How well do first-principles methods describe HoMn6Sn6 (P6/mmm)?

Lattice constant a: calculated: DFT (PBE) 5.446 Å | lab: 5.528 Å
Lattice constant c: calculated: DFT (PBE) 8.977 Å | lab: 9.018 Å